Simulation summary

According to mTASK, BeZnTe<sub>2</sub> (Pmc2<sub>1</sub>, #26) has a hole effective mass (harmonic mean over directions) of 0.381 m_0.
According to r2SCAN+D3(BJ), Al3PAs2 (P63mc) has a hole effective mass (harmonic mean over directions) of 0.363 m_0.
According to r2SCAN+D3(BJ), KBaHgSb (F-43m, #216) has a hole effective mass (harmonic mean over directions) of 0.409 m_0.
According to HSE, Li<sub>2</sub>MgZrSe<sub>4</sub> (P2/m, #10) has a hole effective mass (harmonic mean over directions) of 0.445 m_0.
At the r2SCAN+rVV10 level, NbSeSI<sub>2</sub> (P-1, #2) shows a hole effective mass (harmonic mean over directions) of 1.451 m_0.
At the TASK level, CdSnSCl2 (Cmcm) shows a hole effective mass (harmonic mean over directions) of 1.689 m_0.
According to LDA, In2Se2S3 (C2/m) has a hole effective mass (harmonic mean over directions) of 0.344 m_0.
At the EV93 level, ScGeBiTe4 (R3m) shows a hole effective mass (harmonic mean over directions) of 0.220 m_0.
According to mBEEF, RbTlIn2I2Cl2 (P2/m) (remark: doubtful) has a hole effective mass (harmonic mean over directions) of 0.466 m_0.
According to GGA-PBEsol, CaLi4P2 (C2/m) has a hole effective mass (harmonic mean over directions) of 0.401 m_0.
At the MGGAC level, ordered MgAl<sub>1.5</sub>In<sub>0.5</sub>Te<sub>4</sub> (Pm, #6) shows a hole effective mass (harmonic mean over directions) of 0.633 m_0.
At the LDA level, InCrS<sub>3</sub> (Cmc2<sub>1</sub>, #36) shows a hole effective mass (harmonic mean over directions) of 0.640 m_0 and a largest local spin magnetic moment μ<sub>spin</sub> of 3.245 Bohr magnetons.
According to r2SCAN+rVV10, ordered Cs<sub>0.5</sub>Rb<sub>0.5</sub>CaAs (P4mm, #99) has a hole effective mass (harmonic mean over directions) of 0.926 m_0 and a median ħω of optical transitions of 4.206 eV.
According to PBEsol+D3(BJ), ordered In<sub>0.5</sub>Al<sub>0.25</sub>Ga<sub>0.25</sub>S<sub>0.25</sub>Se<sub>0.75</sub> (Pm, #6) has a hole effective mass (harmonic mean over directions) of 0.246 m_0 and an In<sub>2</sub>Ga<sub>2</sub>SSe<sub>3</sub>–In<sub>2</sub>Al<sub>2</sub>SSe<sub>3</sub> mixing energy (Pm endmembers as reference) of -6.286 meV per atom.
According to r2SCAN+D3(BJ), a sheet of ZrPtSSe3 (Pm) (3 layers) (remark: doubtful) has a hole effective mass (harmonic mean over directions) of 0.722 m_0.
At the GGA-PBEsol level, ScVO<sub>4</sub> (scandium orthovanadate) (P2/c, #13) shows a hole effective mass (harmonic mean over directions) of 1.346 m_0, a modulus of rigidity (Hill average) of 56.39 GPa, a VRH Young's modulus of 151.5 GPa, a ν<sub>VRH</sub> of 0.343 and a polycrystalline longitudinal elastic wave velocity v<sub>l</sub> of 7.320 km s⁻¹.
At the mBEEF level, a sheet of SnSSe (C2/c) (2 layers) shows a hole effective mass (harmonic mean over directions) of 0.602 m_0.
At the r²SCAN level, SrGeF<sub>6</sub> (strontium hexafluorogermanate) (R-3m, #166) shows a hole effective mass (harmonic mean over directions) of 2.744 m_0.
According to LDA, Bi2Sb4O8BrCl (I4/mmm) has a hole effective mass (harmonic mean over directions) of 0.671 m_0.
According to vdW-DF2, Pt<sub>3</sub>NiO<sub>8</sub> (R-3m, #166) (remark: doubtful) has a hole effective mass (harmonic mean over directions) of 7.296 m_0.
According to r2SCAN+rVV10, ordered Ga<sub>0.2</sub>Al<sub>0.8</sub>N (Immm, #71) has a hole effective mass (harmonic mean over directions) of 0.666 m_0.
According to GGA-PBEsol, ordered Mg<sub>0.5</sub>Cd<sub>0.5</sub>S<sub>0.5</sub>Se<sub>0.5</sub> (Pm, #6) (remark: doubtful) has a hole effective mass (harmonic mean over directions) of 0.677 m_0.
According to r2SCAN+D3(BJ), 2H-tungsten(IV) sulfide (P6<sub>3</sub>/mmc, #194) has a hole effective mass (harmonic mean over directions) of 0.641 m_0. In the lab, WS2 (single layer, P63/mmc) shows a hole mass of 0.4 m_e (monolayer, film, 110 K, ARPES).
According to r2SCAN+rVV10, TlInZrBr<sub>6</sub> (R3, #146) has a hole effective mass (harmonic mean over directions) of 2.104 m_0 and a Tl<sub>2</sub>ZrBr<sub>6</sub>–In<sub>2</sub>ZrBr<sub>6</sub> mixing energy (R-3 endmembers as reference) of 0.090 meV per atom.
According to GGA-PBEsol, CsScCdBr6 (P312) (remark: doubtful) has a hole effective mass (harmonic mean over directions) of 3.314 m_0.
At the r2SCAN+rVV10 level, a sheet of CdMn<sub>2</sub>Br<sub>6</sub> (P-31m, #162) (1-layer slab) (remark: doubtful) shows a hole effective mass (harmonic mean over directions) of 1.003 m_0.
At the optB86b-vdW level, Ca<sub>2</sub>SnTe<sub>3</sub> (P-3m1, #164) shows a hole effective mass (harmonic mean over directions) of 0.345 m_0.
At the rVV10 level, BiI2Br (P1) shows a hole effective mass (harmonic mean over directions) of 1.044 m_0, a modulus of rigidity (Hill average) of 6.37 GPa, a VRH Young's modulus of 16.54 GPa, an ω<sub>max</sub>(Γ) of the simulation cell of 142.1 cm⁻¹, a BiBr<sub>3</sub>–BiI<sub>3</sub> mixing energy (R-3 endmembers as reference) of 5.169 meV per atom and a ν<sub>VRH</sub> of 0.297.
According to r²SCAN, BaHfAsPO<sub>8</sub> (Cm, #8) (remark: doubtful) has a hole effective mass (harmonic mean over directions) of 3.876 m_0.
At the HSE level, CdHg<sub>2</sub>Zn<sub>3</sub>Te<sub>6</sub> (P31m, #157) shows a hole effective mass (harmonic mean over directions) of 0.207 m_0 and a CdZnTe<sub>2</sub>–HgZnTe<sub>2</sub> mixing energy (P3m1 endmembers as reference) of -0.522 meV per atom.
According to mTASK, a sheet of HfSSe (C2/m) (2 layers) has a hole effective mass (harmonic mean over directions) of 0.243 m_0.
According to LDA, Ca<sub>2</sub>HgI<sub>4</sub> (R-3m, #166) has a hole effective mass (harmonic mean over directions) of 0.649 m_0, a modulus of rigidity (Hill average) of 8.48 GPa, a VRH Young's modulus of 21.53 GPa, an elastic modulus C<sub>11</sub> of 32.33 GPa and an elastic modulus C<sub>12</sub> of 9.15 GPa.